Computed values

[LDA] W2MoSe4Te2 in P3m1, +1.5% biaxial strain in the (0001) plane: volume = 22 Å³ per atom
[MEAM (force field)] V5Co in Cmmm, +0.75% biaxial strain in the (001) plane: volume = 13 Å³ per atom
[r2SCAN] ZrMn2Zn3 in P4/mmm, (001) biaxial strain, ε = -1%: volume = 16 Å³ per atom
[r2SCAN] Sn in P6_3/mmc: volume = 35 Å³ per atom [experiment: Sn (I41/amd): volume = 27.06 Å³/atom (298 K, diffraction)]